HSE06@PBE gives the (100) surface of Ga4AlAs5 (Imm2) (8.1 Å film) (remark: doubtful: the k-points may have missed a band edge, or a crossing of bands) a theoretical electronic band gap of 1.63 eV. As measured, Al0.2Ga0.8As (alloy, F-43m) has a band gap of 1.76 eV (film, low temperature, -400 mV bias, photocurrent onset).

GGA-PBE gives the aluminum gallium arsenide Al₂GaAs₃ (Imm2) a theoretical electronic band gap of 1.16 eV.

HSE06@PBE predicts that Cd₂Cl₃Br (P3m1) has a theoretical electronic band gap of 3.99 eV.

GGA-PBEsol predicts that the (110) surface of zinc-blende GaN (F-43m) (9.5 Å film) has a theoretical electronic band gap of 1.60 eV. Experimentally, bulk GaN (zincblende, F-43m) has a band gap of 3.28 eV (0 K).

PW91 predicts that a free-standing 2D crystal of boron nitride (BN) (P-6m2) (3L) has a theoretical electronic band gap of 4.42 eV. Experimentally, BN (P-6m2) has an optical gap of 5.83 eV (film, 1 layer, UV-vis absorption).

WC gives ilmenite-type zinc metatitanate (R-3) a theoretical electronic band gap of 3.09 eV. Experiment gives ZnTiO3 (R-3) a band gap of 3.1 eV.

GGA-PBE gives the (100) surface of YMnSi (P4/nmm) (9.7 Å film) a theoretical electronic band gap of 0.00 eV.

PBEsol0 predicts that Al₂Ga₄P₃As₃ (P1) has a theoretical electronic band gap of 2.69 eV.

DFT-LDA predicts that Y₂Ni₂SiTe (R3m) has a theoretical electronic band gap of 0.36 eV.

AM05 gives the tungsten aluminum nitride WAlN₂ (Cm) a theoretical electronic band gap of 0.00 eV.

HSE03 predicts that a (010)-oriented Ge₂STe surface (Cm) (6.0 Å thick film) has a theoretical electronic band gap of 1.10 eV.

HSE06@PBE gives Hf2SeS3 (Cm) a theoretical electronic band gap of 1.50 eV.